| Formula | Symmetry | lab value | Method | Volume per atom [Å^3/atom] |
|---|---|---|---|---|
| SrNiP | P6_3/mmc, No. 194 | - | r²SCAN | 19.8 |
| CuBe3 | P6_3/mmc, No. 194 | - | r²SCAN | 8.8 |
| sodium aurate | Pmna, No. 53 | - | HSE | 13.6 |
| LiLaS2 | P3m1 | - | r2SCAN+rVV10 | 25.2 |
| mercury(II) iodide | P-3m1, No. 164 | HgI2 (P42/nmc): volume 39.67 Å³/atom (200 K, diffraction) | r2SCAN+D4 | 37.0 |
| Th2CN | P4/mmm | - | r²SCAN | 18.4 |
| CaCdF4 | R-3m | - | r²SCAN | 13.2 |
| Cs2Li2ZrPo4 | C2/m | - | r²SCAN | 36.4 |
| Ba2NbO4 | I4/mmm, No. 139 | - | r2SCAN+rVV10 | 15.9 |
| LaAuAl | I4_1md, No. 109 | - | r²SCAN | 25.0 |
| Sr2Ca3Ge3 | I4cm, No. 108 | - | r²SCAN | 29.6 |
| IrPtB | P-3m1 | - | r2SCAN+rVV10 | 12.1 |
| Ra2PdH4 | P-3m1, No. 164 | - | r²SCAN | 19.8 |
| vanadium(V) oxide | P4/n, No. 85 | V2O5 (Pmmn): volume 12.80 Å³/atom (292 K, diffraction) | r2SCAN+rVV10 | 12.1 |
| Cs2CaI4 | I4/mmm, No. 139 | - | r2SCAN+rVV10 | 49.9 |
| BaAuGe | P213 | - | r²SCAN | 27.9 |
| Sc2OsB2 | Immm, No. 71 | - | r²SCAN | 12.8 |
| K3TaSe2S2 | Fmm2 | - | r2SCAN+rVV10 | 30.1 |
| ZnSnTe5 | I-4, No. 82 | - | r2SCAN+rVV10 | 32.8 |
| Ni4Be3Si3 | P-3m1, No. 164 | - | GGA-PBEsol | 10.9 |
| In3TaSe4 | I-43m, No. 217 | - | r2SCAN+rVV10 | 29.4 |
| Hg2As2O7 | C2/c | - | r²SCAN | 14.4 |
| cesium metagermanate | C2/m, No. 12 | Cs2GeO3 (P21/c): volume 22.51 Å³/atom (diffraction) | r2SCAN+rVV10 | 23.8 |
| Tl2HgS2 | P2_1/c, No. 14 | - | r²SCAN | 29.8 |
| Ti2Ni3Si | P63/mmc | - | r²SCAN | 12.4 |
| KPt2Al2 | I4/mmm, No. 139 | - | r2SCAN+rVV10 | 19.5 |
| Nb5Mo2Re | P4/mmm | - | GGA-PBE | 17.0 |
| SrHgTeS | Cmc2_1, No. 36 | - | vdW-DF-cx | 28.7 |
| silver tetrafluoroaurate | I4/mcm, No. 140 | volume 15.12 Å³/atom (diffraction) | r²SCAN | 14.7 |
| Sr8Ni2GeSi | P-6m2, No. 187 | - | r²SCAN | 39.4 |
| alpha-Li3CrF6 | - | - | PBE0 | 10.1 |
| ordered Mg0.5Zn0.5P | P4/mmm, No. 123 | - | r²SCAN | 17.3 |